DFT results

A (01-11) slab of trigonal lithium lanthanum arsenide Li3LaAs2 (P-3m1) was studied in r²SCAN, where its surface energy equals 0.6 J/m2. Within r2SCAN+rVV10, triclinic CuC3H6S3I (P-1) is found to have a bulk modulus of 14 GPa. A (100) slab of orthorhombic Mo3Cr2O12 was studied in r2SCAN+U, where its adsorption energy of H on an anion equals -0.10 eV. Within HSEsol, cryolite-type YK3F6 (P2_1/c) is found to have a volume of 18 Å³/atom. orthorhombic intermetallic Ba3AuIn (Fmmm) was studied in r²SCAN, where its shear modulus equals 11 GPa and its Young's modulus equals 29 GPa. A (110) slab of cubic magnesium rhodium germanide MgRh2Ge (Fm-3m) was studied in r2SCAN+rVV10, where its surface energy equals 1.5 J/m2. Within r²SCAN, orthorhombic GeSi2O6 (Ibam) is found to have an energy of formation of -2.6 eV/atom. Within r²SCAN, a (01-12) slab of rhombohedral barium nickel oxide Ba6Ni5O15 (R32) is found to have an adsorption energy of H by r2SCAN of -2.25 eV. Within r²SCAN, the (10-17) surface of Fe4CoAl2 (R-3m) is found to have a surface energy of 2.2 J/m2. A (112) slab of orthorhombic intermetallic BaCuZn2 (Cmcm) was studied in r²SCAN, where its work function equals 2.8 eV. A (10-1) slab of monoclinic Sr2SiO4 was studied in r²SCAN, where its semilocal ionisation energy equals 5.64 eV and its semilocal electron affinity equals 0.28 eV. Within r²SCAN, orthorhombic rubidium gadolinium mercury selenide RbGdHgSe3 (Cmcm) is found to have an energy of formation of -1.4 eV/atom. orthorhombic DyClF2 (Cmcm) was studied in HSE06 (remark: 4f levels left out), where its calculated band gap equals 6.6 eV. Within r²SCAN, orthorhombic barium gallium germanide Ba4GaGe3 (Pmm2) is found to have a density of 5.16 g/cm³, an energy above competing phases of 21 meV/atom, a cohesive energy of 3.49 eV/atom and a states at Fermi level of 0.32 per eV per atom. A (311) slab of cubic intermetallic Sc2ZrAg (Fm-3m) was studied in r²SCAN, where its surface energy equals 1.3 J/m2. Within r²SCAN, TaON (C2/m) is found to have a volume of 13 Å³/atom. Measurements on TaON (C2/m) find a volume of 13.51 Å³/atom (diffraction). Within HSE06, orthorhombic barium calcium gallium oxide BaCaGa4O8 (Imm2) is found to have a calculated band gap of 4.9 eV. TiNb4In (Cmmm) was studied in PBEsol, where its shear modulus equals 58 GPa and its Young's modulus equals 155 GPa. Within r²SCAN, In8Al(AsF6)7F6 (R-3) is found to have a largest atomic moment of 0.19 μB, a magnetisation of 0.00 T and a lead of parallel spins over the best other order of -3 meV per magnetic atom. Within r2SCAN+rVV10, monoclinic MnAsSe4 (C2/m) (remark: the magnetic order is undecided) is found to have a largest atomic moment of 3.06 μB, a magnetisation of 0.21 T, a size of the spin polarisation at Fermi level of 28 % and a lead of parallel spins over the best other order of 5 meV per magnetic atom. Within r²SCAN, a (110) slab of monoclinic barium indium nitride Ba3InN (C2/m) is found to have a work function of 2.5 eV. Within r2SCAN+rVV10, hexagonal copper gold germanide Cu6AuGe (P-6m2) is found to have a density of 10.76 g/cm³, an energy above competing phases of 6 meV/atom, a cohesive energy of 4.10 eV/atom and a states at Fermi level of 0.30 per eV per atom. Within HSE06, Dion–Jacobson perovskite Nb3Sr2RbO10 is found to have a calculated least direct gap of 3.35 eV. Within r²SCAN, YbAlO3 (Pnma) (remark: the magnetic order is undecided) is found to have a largest atomic moment of 0.93 μB, a magnetisation of 0.23 T and a lead of parallel spins over the best other order of 1 meV per magnetic atom. Measurements on YbAlO3 (Pnma) find a saturation moment per atom of 0.76 μB (2 K, angle-dependent magnetisation at 5 T). The (100) surface of Mg8Hg4Zn3BeS16 (I-4m2) was studied in r²SCAN, where its surface energy equals 0.5 J/m2. Within r²SCAN, a (0001) slab of rhombohedral intermetallic Sc2Ag2Zn15 (R-3m) (remark: on the ScZn3 side of (0001), C next to Sc, H to Sc and Zn) is found to have a barrier to splitting adsorbed CH4 in r2SCAN of 1.12 eV, a barrier to splitting gaseous CH4 in r2SCAN of 0.983 eV and a transition-state energy for splitting CH4 in r2SCAN of 0.98 eV. Within HSE06+D3, orthorhombic SrGeSe2 (Pmc2_1) is found to have a net moment of 0.0 μB/atom. Within HSEsol, tetragonal indium tin sulfide In2SnS (I-42d) is found to have a net moment of 0.0 μB/atom. Hg3(BO3)(PO4) (Pna21) was studied in r²SCAN, where its net moment equals 0.0 μB/atom. monoclinic tantalum sulfide TaS3 (C2/m) was studied in r2SCAN+rVV10, where its exfoliation energy equals 20.31 meV/Å². triclinic zinc tin fluoride ZnSnF4 (P-1) was studied in the study of doping limits (r2SCAN+rVV10, against HSE06's band edges), where its p-type doping limit above the valence-band top equals 1.44 eV. tetragonal gadolinium copper oxide Gd2CuO4 (I4/mmm) was studied in r²SCAN, where its volume equals 13 Å³/atom. In experiments on Gd2CuO4 (I4/mmm), the volume is 12.75 Å³/atom (diffraction).